First-principles data

When GaGeBr₅ (P1̄) is calculated with r²SCAN, of the electrons alone, the refractive index (RI) is 1.947 and the birefringence is 0.125.

We ran HSE06, of the electrons alone, at long wavelengths on LiBO2 (Pna21) and found that its refractive index (RI) is 1.661 and its birefringence is 0.011.

We ran HSE06, of the electrons alone, at long wavelengths on Al(SO4)F (Pna21) and found that its refractive index (RI) is 1.506 and its birefringence is 0.013.

When Rb₂Ba₂Te₃ (I2₁3) is calculated with r²SCAN, of the electrons alone, at long wavelengths, the refractive index (RI) is 2.230 and the birefringence is 0.000.

When BN (R3m) is calculated with r²SCAN, of the electrons alone, the refractive index (RI) is 2.112 and the birefringence is 0.032. In experiments on BN (4-coordinated), the refractive index is 2.117 (at 589 nm). In experiments on BN (hexagonal layered (hBN), P63/mmc), the size of the birefringence is 0.9 (single crystal, at 250 nm, optically negative, imaging spectroscopic ellipsometry).

We ran r²SCAN, of the electrons alone on ScC₂O₄Br₃ (C2/m) and found that its refractive index (RI) is 1.702 and its birefringence is 0.107.

When NaSi₂BO₆ (C2) is calculated with r²SCAN, of the electrons alone, at long wavelengths, the refractive index (RI) is 1.543 and the birefringence is 0.004.

We ran r²SCAN, of the electrons alone on K₃SeS₂ (P6̄2m) and found that its refractive index (RI) is 1.778 and its birefringence is 0.299.

We ran r²SCAN, of the electrons alone on RbLuO₂ (R3̄m) and found that its refractive index (RI) is 1.880 and its birefringence is 0.102.

When BaMgF₄ (Cmc2₁) is calculated with r²SCAN, of the electrons alone, the refractive index (RI) is 1.492 and the birefringence is 0.028. Measurements on it find a refractive index of 1.473 (at 530 nm, greatest principal value).

When LiAl(CO3)2 (R-3) is calculated with HSE06, of the electrons alone, at long wavelengths, the refractive index (RI) is 1.633 and the birefringence is 0.195.

When Cs2MgFe(CN)6 (Fm-3m) is calculated with r²SCAN, of the electrons alone, the refractive index (RI) is 1.696 and the birefringence is 0.000.

We ran r²SCAN, of the electrons alone on Be₃O₂F₂ (Cmc2₁) and found that its refractive index (RI) is 1.538 and its birefringence is 0.055.

We ran r²SCAN, of the electrons alone on K₂Sr(O₂)₂ (Ibam) and found that its refractive index (RI) is 1.622 and its birefringence is 0.027.

We ran r²SCAN, of the electrons alone, at long wavelengths on PN2H (P1) and found that its refractive index (RI) is 1.614 and its birefringence is 0.012.

We ran r²SCAN, of the electrons alone, at long wavelengths on Si2O3ClF (P3) and found that its refractive index (RI) is 1.434 and its birefringence is 0.029.

We ran r²SCAN, of the electrons alone on Li₂HgSc₂Te₅ (R3m) and found that its refractive index (RI) is 3.136 and its birefringence is 0.228.

We ran r²SCAN, of the electrons alone, at long wavelengths on Te₂SO₇ (Pmn2₁) and found that its refractive index (RI) is 1.960 and its birefringence is 0.028.

When ZrVF₆ (Fm3̄m) is calculated with PBE+U, of the electrons alone, the refractive index (RI) is 1.553 and the birefringence is 0.000.

When reidite-type HfSiO₄ is calculated with r²SCAN, of the electrons alone, at long wavelengths, the refractive index (RI) is 2.006 and the birefringence is 0.013.